Simulation summary

Formula  Symmetry  Case  Method  Remark  Result  observed
ZrGa2  Cmcm  -  PET-OMAD-S (machine-learned potential)  -  volume 17.8 Å³/atom  ZrGa2 (Cmmm): volume = 17.69 Å³/atom (diffraction)
cubic VC  -  shear strain of +3.38% between the [110] and [001] directions  GFN1-xTB (tight binding)  without LO-TO splitting  top optical phonon 434 cm-1  -